First-principles data

Formula	Symmetry	System	Functional	Result	experiment
Al1 As1 Ga1 Sb1	R3m	uniaxial [0001] strain of +1.5%	PBE	ΔE vs. the undeformed cell 1.861 meV/atom; uniaxial stress σ (positive in tension) 1.525 GPa	-
hexagonal Na3P	-	-	PBEsol	atomic volume 23 Å3/atom	volume 23.32 Å³/atom (165 K, diffraction)
Cs2BrI	P4/mmm	-	MACE-MPA-0 (machine-learned potential)	G_VRH 5.39 GPa; aggregate Young's modulus Y (VRH) 13.90 GPa; elastic stiffness constant C11 22.58 GPa; elastic stiffness constant C12 4.65 GPa; elastic stiffness constant C13 5.10 GPa; elastic stiffness constant C33 24.31 GPa	-
Al4 In2 N1 Sb5	P3m1	at p = 4.5 GPa	PBEsol	unit-cell edge length a 4.133 Å; length of lattice vector c 20.76 Å; calculated density 5.193 g cm⁻³; average nearest-neighbour interatomic distance 2.463 Å; shortest Al–X distance (X in the first shell) 1.839 Å; first-shell Al bond distance (max.) 2.620 Å	-
AsTaF8	Cmmm	-	PBE0@PBE	theoretical smallest valence-to-conduction band gap at the same k-point 5.245 eV	-
Ga4NPAs2	Pmm2	-	r2SCAN+rVV10	electronic density of states near the Fermi level (within about 0.2 eV) 0.164 states/eV per atom	-
CoPd	Pmmn	+1.5% biaxial strain in the (010) plane, other dimensions held	PBEsol	net magnetic moment μ 1.1 μ_B/atom	unstrained CoPd (Fm-3m): saturation moment per atom 1.16 μB (extrapolated to 0 K and infinite field, magnetic induction)
S1 Se3 W2	P3m1	-	PBE+D3(BJ)	atomic volume 19 Å3/atom	-
Be1 Pb3 S3 Se1	R3m	-	PET-OMAD-S (machine-learned potential)	E_f -0.4 eV atom⁻¹	-
rutile NbO2	P42/mnm	at 8 GPa	PW91	electronic density of states near the Fermi level (within about 0.2 eV) 0.462 states/eV per atom	-
C3 N3 Nb1 Ti5	P3m1	uniaxial [1-100] strain of -2%	GFN1-xTB (tight binding)	atomic volume 9 Å3/atom	-
Ru3 Ta1	Pm-3m	-	MACE-MPA-0 (machine-learned potential)	bulk modulus B 259 GPa	-
Ta3As5	Pmmm	-	PET-OMat-S (machine-learned potential)	bulk modulus B 138 GPa	-
β-P4S5	-	at p = 1 GPa	r2SCAN+D3(BJ)	first-shell P bond distance (max.) 2.290 Å; relative change in volume ΔV/V0 -5.533 %	-
In1 N6 Y5	P2/m	-	PBEsol	frequency of the lowest Γ-point optical mode (negative values denote imaginary frequencies) 90.50 cm⁻¹	-
Ga2 In2 S1 Se3	R3m	(0001) in-plane biaxial strain of +1.6%	PET-OMAD-S+D3(BJ) (machine-learned potential)	atomic volume 25 Å3/atom	-
Hf1 Ni1 Si1	F-43m	-	LAK	atomic volume 16 Å3/atom	-
CuAu-ordered InGaSb2	-	-	MACE-MPA-0 (machine-learned potential)	elastic stiffness constant C44 29.32 GPa; Poisson's ratio (Voigt–Reuss–Hill average) 0.298; Vickers hardness HV from an empirical formula 3.176 GPa; aggregate compressional wave velocity VP 3.678 km s⁻¹; S-wave velocity of the polycrystalline material 1.972 km s⁻¹; θD from the mean sound velocity 204.7 K	-
Ge1 Pd2 Si1	Pmn2_1	uniaxial strain ∥ [001]: +1.5%, transverse dimensions constant	r2SCAN	electronic density of states near the Fermi level (within about 0.2 eV) 0.247 states/eV per atom	-
RbGeBrI2	Cm	+3.6% uniaxial strain along [001], other dimensions held	PET-OMat-S (machine-learned potential)	ΔE vs. the undeformed cell 1.958 meV/atom; uniaxial stress σ (positive in tension) 0.368 GPa	-
Pd1 Si1	Fm-3m	-	PW91	atomic volume 16 Å3/atom	Pd1 Si1 (Pnma): volume 14.65 Å³/atom (diffraction)
K1 O6 Sn2 Y1	Amm2	at p = 5 GPa	r2SCAN	me* 0.26 m_0	-
Nb1 O6 Sr2 V1	P4/mmm	-	PBE	atomic volume 13 Å3/atom	-
Fe1 Mn1 P2	Pmn2_1	-	PBEsol	net magnetic moment μ 0.2 μ_B/atom	-